DFT results

- Al3GaC2O2 (Fmm2), +0.8% uniaxial strain along [010]: SCAN+rVV10 calculated E_g 1.36 eV
- Nb1 Ni2 (Fd-3m, cubic): HSEsol calculated E_g 0.00 eV
- Cd3HgTe4 (R3m): r²SCANh calculated E_g 0.98 eV [lab value: Cd0.75Hg0.25Te (alloy, F-43m): optical gap 1.03 eV (film, electrodeposited, annealed at 300 C, optical absorption)]
- B1 C3 Zr3 (P4/mmm, tetragonal): r2SCAN meta-GGA calculated E_g 0.00 eV
- Cd1 Hg1 Se1 Te1 (Cm, monoclinic), keeping the MgHgTeSe lattice: r2SCAN meta-GGA calculated E_g 0.24 eV
- Ba6 S5 Te1 (C2/m, monoclinic), applied [001]–[010] shear of +4.5%: RS-DDH+SOC calculated E_g 3.14 eV
- Li1 O4 Sc1 Zn2 (I-42m, tetragonal): HSE06 hybrid DFT calculated E_g 4.32 eV
- Ge3 Pb1 Sn2 Te6 (P1, triclinic): evGW0@r²SCAN calculated E_g 0.35 eV
- TiTeSe2S2 (P-1), +1.2% biaxial strain in the (100) plane: HSE03 calculated E_g 0.46 eV
- Sc2SnSi3O11 (P1): MS1 calculated E_g 3.84 eV
- Pd5 Ru1 (P-62m, hexagonal), +3% [11-20] uniaxial strain: HSE06 hybrid DFT calculated E_g 0.00 eV
- Co3 Mn1 (R-3m, rhombohedral): HSE06 hybrid DFT calculated E_g 0.00 eV
- Sn7STe6 (R-3m), on the lattice of Pb7STe6: revPBE0+SOC calculated E_g 0.71 eV
- Au3 Cd1 (Pm-3m, cubic): N12-SX calculated E_g 0.00 eV
- Ag2 Sr1 Y1 (Fm-3m, cubic): r2SCAN meta-GGA calculated E_g 0.00 eV
- Al4 Mo1 Nb1 Rh2 (P-4m2, tetragonal): HSE06 hybrid DFT calculated E_g 0.00 eV
- Al1 Ga2 Sb3 (P6_3mc, hexagonal): HSE06 hybrid DFT calculated E_g 0.94 eV
- LaIn2BiTe4 (P2/m), +3.6% biaxial strain in the (001) plane, other dimensions held: HSE06 hybrid DFT (remark: doubtful: the gap is so narrow that the bands may be crossed or inverted) calculated E_g 0.07 eV
- ScCuS2 (R-3m): HISS calculated E_g 2.91 eV [lab value: ScCuS2 (P3m1): band gap 1.8 eV (optical absorption)]
- SrAg5 (F-43m), at 1.5 GPa: DFT-LDA calculated E_g 0.00 eV
- Ca1 Cl4 K2 (C2/m, monoclinic), under biaxial strain of -1% in the (010) plane: HSEsol calculated E_g 6.35 eV
- Ge8 S1 Se3 Te4 (R-3m, rhombohedral): r2SCAN meta-GGA calculated E_g 0.23 eV
- TaWCN (Pm): HSE06 hybrid DFT calculated E_g 0.00 eV
- Cr1 N1 Y2 (R-3m, rhombohedral), +3% biaxial strain parallel to (0001), zero out-of-plane strain: MS-B86bl calculated E_g 0.00 eV
- Hg4 S1 Se2 Te1 (P4/mmm, tetragonal), keeping the Pb4SSe2Te lattice: HSE06 hybrid DFT calculated E_g 0.00 eV
- rocksalt BaO, under biaxial strain of +1% in the (001) plane: HSE06 hybrid DFT calculated E_g 3.21 eV [lab value: unstrained BaO (Fm-3m): band gap 4.2 eV (single crystal)]
- P4 V1 (C2/c, monoclinic): HSE06 hybrid DFT calculated E_g 0.00 eV
- Cs1 F2 (I4/mmm, tetragonal): r2SCAN meta-GGA calculated E_g 0.00 eV
- Cu2AuIn (P4/mmm): HISS calculated E_g 0.00 eV
- Ag1 Ge1 O5 Ta1 (C2/c, monoclinic): r2SCAN meta-GGA calculated E_g 2.70 eV
- YTi2N3 (I4/mmm), on the lattice of YZr2N3: r²SCAN+SOC calculated E_g 0.00 eV
- ordered Sn0.25Ge0.375Si0.375 (Amm2, orthorhombic): DFT-LDA calculated E_g 0.00 eV